According to r2SCAN+D3(BJ), NbOClBr2 in C2 (-1.6% uniaxial strain along [100]) has a volume of 25 Å3/atom. At the SevenNet-0 (machine-learned potential) level, InAl4BAs6 in P3m1 shows a ΔE_f of -0.2 eV/atom. At the optB86b-vdW level, 3R-silver indium oxide ([1-100] axis strained by +2.4%, remaining dimensions unchanged) shows a theoretical smallest valence-to-conduction band gap at the same k-point of 0.917 eV. As measured, unstrained AgInO2 (3-layer polytype, R-3m) has a smallest direct gap of 3.0 eV (powder, diffuse reflectance). At the GW (G0W0 from r2SCAN) level, NiO2F2 in P-1, #2 (at the lattice parameters of PdO2F2) shows a theoretical smallest valence-to-conduction band gap at the same k-point of 2.436 eV. At the r2SCAN+SOC level, Y2IrSi in Amm2 (+2% uniaxial strain along [001]) shows a DOS near E_F (about ±0.2 eV) of 0.601 states/eV per atom, a Fermi velocity averaged over the Fermi surface of 3.139 10⁵ m/s, an elastic strain energy of 2.025 meV atom⁻¹ and a uniaxial stress (+ tensile, − compressive) of 1.434 GPa. At the SG4 level, orthorhombic VIr ([010] axis strained by +2.4%, remaining dimensions unchanged) (remark: without LO-TO splitting) shows a highest Γ-point phonon frequency of 326 cm^-1. According to DFT (LDA), IrSiTe in P21/c has a theoretical smallest valence-to-conduction band gap at the same k-point of 1.151 eV. At the SOGGA level, Ca3N2 (calcium nitride) in P-3m1, #164 (under biaxial strain of -1.2% in the (10-10) plane) shows an elastic strain energy of 0.787 meV atom⁻¹ and a mean in-plane stress σ_∥ (positive = tensile) of -0.551 GPa.